Experiment gives NpFe2 (Fd-3m) a saturation moment per atom of 1.127 μB (polycrystal, magnetization). DFT-PBEsol gives NpFe2 (space group Fd-3m, #227) a magnetic moment of 0.31 μB per atom.

revTPSS predicts that manganese selenate (space group Cmcm, #63) ((001) plane strained biaxially by -1.5%) has a magnetic moment of 0.83 μB per atom.

DFT (LDA) gives MnCu5Sb (space group P4/mmm) a magnetic moment of 0.54 μB per atom.

DFT-PBEsol gives Rh4PdNi (space group Amm2, #38) a magnetic moment of 0.10 μB per atom.

AM05 gives Ni3Pb (space group Pm-3m, #221) (in the unit cell of Pd3Pb) a magnetic moment of 0.00 μB per atom.

DFT-PBEsol gives Pb2FeAsO6 (space group Fm-3m, #225) (remark: not the ground state) a magnetic moment of 0.50 μB per atom.

DFT-PBEsol gives MoMn3Pd12 (space group P4/mmm, #123) (under 3 GPa) a magnetic moment of 0.84 μB per atom.

WC gives TiMnO4 (space group P2_1/c, #14) ((001) plane strained biaxially by +2%) a magnetic moment of 0.00 μB per atom.

In experiments on unstrained MnCo2Sn (Fm-3m), the saturation moment per atom is 1.27 μB (saturation magnetisation). DFT (LDA) predicts that MnCo2Sn (space group Fm-3m, #225) ((111) plane strained biaxially by +1.5%) has a magnetic moment of 1.25 μB per atom.

DFT-PBEsol gives Sr2Fe3O5 (space group Cmmm) a magnetic moment of 0.90 μB per atom.

DFT-r2SCAN predicts that Np3Se4 (space group I-43d, #220) (+2.4% uniaxial strain parallel to [001]) has a magnetic moment of 1.85 μB per atom.

DFT-HSE06 gives BaMn2Si2 (space group I4/mmm, #139) (remark: doubtful: it relaxed to a cell whose proportions differ from the given one's by over 8%) a magnetic moment of 0.00 μB per atom.

DFT (LDA) predicts that Zr8FeCoZn2 (space group I4/mmm, #139) has a magnetic moment of 0.08 μB per atom.

DFT (LDA) predicts that Ru2CoPtNi2 (space group P4mm, #99) (in the unit cell of Fe2CoPtNi2) has a magnetic moment of 0.12 μB per atom.

DFT-HSE06 gives ScVTa2O8 (space group P2, #3) ((001) plane strained biaxially by -3%) a magnetic moment of 0.17 μB per atom.

PBEsol+SOC predicts that ScTiCu4 (space group P4/mmm, #123) has a magnetic moment of 0.05 μB per atom.